Calculated properties

Crystal, Space group, Case, Functional, Remark, Result, experimental value
LiIn2SbS2, I-4m2, -, vdW-DF-cx, -, volume per atom 26.7 Å3/atom, -
B5N4P, I-4, -, DFT (PBEsol), -, volume per atom 6.9 Å3/atom, -
InZn2AgO4, I-42m, -1% uniaxial deformation along [110], r2SCAN+D4+SOC, doubtful: the gap is so narrow that the bands may be crossed or inverted, calculated Eg 0.02 eV, -
MgSnSe2, P-3m1, -, hybrid DFT (HSE06), -, calculated min. direct gap 0.858 eV, -
MoNiO3, R-3, biaxially strained by -1% in the (0001) plane, DFT (r2SCAN), -, unit-cell edge length a 4.816 Å; c 15.01 Å; crystallographic density Dx 6.694 g/cm³; average nearest-neighbour interatomic distance 1.957 Å; shortest Ni nearest-neighbour distance 1.948 Å; largest Ni–ligand distance in the first coordination shell 2.105 Å, -
TiFe4Au, F-43m, -, MACE-MPA-0 (machine-learned potential), -, formation enthalpy -0.12 eV per atom, -
α-molybdic oxide, -, -, DFT (PBEsol), -, volume per atom 13.0 Å3/atom, volume 12.68 Å³/atom (diffraction)
Sn2GePb5, Pm, biaxially strained by +3% in the (001) plane, HSE03, -, calculated Eg 0.00 eV, -